Calculated properties

compound & space group & case & functional & theoretical E_gap [eV] & experiment \\
\hline
MgPbSSe & P3m1, no. 156 & - & HSE06@PBE & 1.60 & - \\
WMo & Cmme, no. 67 & +2% biaxial strain in (010), no Poisson relaxation & PBE & 0.00 & - \\
WMoS3Se & P3m1 & +1.2% biaxial strain in the (0001) plane & GW (G₀W₀@PBE) & 1.21 & - \\
1T-HfS2 & P-3m1 & +3.38% shear strain between [1-100] and [0001] & GW (G₀W₀@PBE) & 1.76 & unstrained HfS2 (1T layered, P-3m1): band gap 2.0 eV \\